Computed values

Calculations on PbHgSe2 (Pnma) with PET-OMAD-S (machine-learned potential) yield a bulk modulus B of 30 GPa.

Calculations on tetragonal HfCu2Zn (P4/mmm, no. 123) with BEEF-vdW (remark: without LO-TO splitting) yield a highest optical phonon frequency at Γ of 182 1/cm.

Calculations on orthorhombic ordered AgCl0.5I0.25Br0.25 (Ama2, no. 40) with DFT-HSE06 yield a volume of 30.6 Å³ per atom.

With HSE03, we obtain for tetragonal La2AsBi (P4/mmm, no. 123) a N(E) within ~0.2 eV of E_F of 0.068 states/eV per atom.

With MACE-MPA-0 (machine-learned potential), we obtain for Cu4TeSe5 (I4/m) a bulk modulus B of 76 GPa.

With MS-PBEl, we obtain for tetragonal Co4AuGa5 (P4/mmm, no. 123) (remark: doubtful: it includes the strain energy of another functional's geometry) a formation energy from the elements of -0.26 eV/atom.

With r²SCAN+rVV10, we obtain for hexagonal Sc5Ge3 (P63/mcm, no. 193) (+2.4% uniaxial strain along [1-100]) a N(E) within ~0.4 eV of E_F of 0.591 states/eV per atom, a strain-induced change in total energy of 6.709 meV atom⁻¹ and a uniaxial tensile stress (negative in compression) of 4.439 GPa.

With r²SCAN+D4, we obtain for triclinic C14H10B2Cl4O4 (P-1, no. 2) a formation energy from the elements of -0.52 eV/atom.

With DFT-r2SCAN, we obtain for tetragonal ordered Sn0.25Ge0.5Si0.25Se2 (P-4, no. 81) (+1% biaxial strain in the (100) plane) a volume of 29.2 Å³ per atom.

With DFT-HSE06, we obtain for cubic Gd3SnO (Pm-3m, no. 221) a N(E) within ~0.2 eV of E_F of 0.553 states/eV per atom, a spin polarisation near the Fermi level of 37.72 % and a maximum atom-resolved spin moment of 7.138 μB.

With EV93, we obtain for tetragonal Y3Ta2N5O2 (I4/mmm, no. 139) an average electron effective mass of 0.16 mₑ.

Calculations on YSc2Ge4 (Immm) with DFT-PBEsol (remark: without LO-TO splitting) yield a highest optical phonon frequency at Γ of 270 1/cm.

With PBEsol+D3(BJ), we obtain for orthorhombic Li2HgSnS2Te2 (Fmm2, no. 42) (remark: doubtful: the gap is so narrow that the bands may be inverted) an average electron effective mass of 0.20 mₑ.

Calculations on Ca3GeO5 (P-43m) with HSEsol yield a calculated smallest valence-to-conduction band gap at the same k-point of 4.032 eV.

Calculations on Hf4FeCuP2 (Pm) (+3% uniaxial strain along [001]) with AM05 yield a N(E) within ~0.2 eV of E_F of 0.617 states/eV per atom.

Calculations on orthorhombic Pd5Si (Cmmm, no. 65) with DFT-PBEsol yield a volume of 14.3 Å³ per atom.

With DFT-PBEsol, we obtain for BaNdV2O5 (P4/mmm) (on the lattice of BaNdMn2O5) (remark: doubtful) a N(E) within ~0.2 eV of E_F of 1.181 states/eV per atom and a spin polarisation near the Fermi level of 61.68 %.

With SevenNet-0 (machine-learned potential), we obtain for rhombohedral Mg4RhPd2Ag (R-3m, no. 166) (-1.5% biaxial strain in the (11-20) plane) a volume of 16.3 Å³ per atom.

With AK13, we obtain for orthorhombic BaScAuTe3 (Cmcm, no. 63) (-0.8% biaxial strain in the (001) plane) a calculated smallest valence-to-conduction band gap at the same k-point of 1.013 eV.

Calculations on Pt2Ni3Al5 (P2/m) with DFT-r2SCAN yield a length of lattice vector a of 6.511 Å, a cell parameter along the b axis of 2.995 Å, a c of 6.570 Å, a density of 9.087 g/cm^3, a mean nearest-neighbour (NN) spacing of 2.515 Å and an interaxial angle β in the conventional cell of 90.82 degrees.

Calculations on monoclinic ordered K0.5Rb0.5CdIrCl6 (C2, no. 5) (+2% uniaxial strain along [100]) with r²SCANh yield a calculated smallest valence-to-conduction band gap at the same k-point of 3.488 eV.

Calculations on rhombohedral Co2CuSi2 (R3m, no. 160) with PET-OMat-S (machine-learned potential) yield a C44 of 48.80 GPa, a Poisson's ratio (Hill) of 0.378, a longitudinal acoustic velocity (polycrystalline average) of 5.796 km/s, a transverse elastic wave velocity in the polycrystal of 2.566 km/s and an elastic Debye temperature θ_D of 384.9 K.

With DFT-PBEsol, we obtain for trigonal MgCd5S2Te4 (P3m1, no. 156) a formation energy from the elements of -0.51 eV/atom.

Calculations on tetragonal Mg6SnAl (P4/mmm, no. 123) (+0.5% biaxial strain in the (100) plane) with SevenNet-0 (machine-learned potential) yield a strain-induced change in total energy of 0.177 meV atom⁻¹ and an avg. in-plane stress (+ = tension) of 0.257 GPa.

With SevenNet-0 (machine-learned potential), we obtain for tetragonal Ti4CuRh (P4/mmm, no. 123) (remark: without LO-TO splitting) a highest optical phonon frequency at Γ of 246 1/cm.

With DFT-HSE06, we obtain for orthorhombic BiCuHf2N4 (Cmcm, no. 63) a calculated bandgap energy of 0.76 eV.

Calculations on orthorhombic zirconium nickel tin (ZrNiSn) (Cmcm, no. 63) with SCAN+rVV10 yield a volume of 18.5 Å³ per atom. Measurements on ZrNiSn (F-43m) find a volume of 18.91 Å³/atom (diffraction).

Calculations on tetragonal Ti2Co3Ni2Al3 (P4mm, no. 99) (+3% uniaxial strain along [100]) with DFT-PBEsol yield a c of 14.65 Å, a density of 6.481 g/cm^3, a mean nearest-neighbour (NN) spacing of 2.487 Å, a d_min(Ni–first shell) of 2.476 Å, a longest center-to-vertex distance in the Ni coordination polyhedron of 2.920 Å and an average Poisson strain of -1.125 %.

With OFR2, we obtain for tetragonal Ti3Fe2Pt (P4/mmm, no. 123) a N(E) within ~0.2 eV of E_F of 0.620 states/eV per atom.

With DFT-r2SCAN, we obtain for monoclinic SnGe5 (P21/m, no. 11) (+1.5% biaxial strain in the (001) plane) a longest center-to-vertex distance in the Sn coordination polyhedron of 2.654 Å and a (001) out-of-plane strain of -0.680 %.

Calculations on tetragonal InAl4N4As (I-4, no. 82) with PET-OMAD-S+D3(BJ) (machine-learned potential) yield a formation energy from the elements of -0.87 eV/atom.

With DFT-HSE06, we obtain for tetragonal MgAu4As2 (P42/mnm, no. 136) (on the lattice of MgAu4P2) a N(E) within ~0.4 eV of E_F of 0.141 states/eV per atom.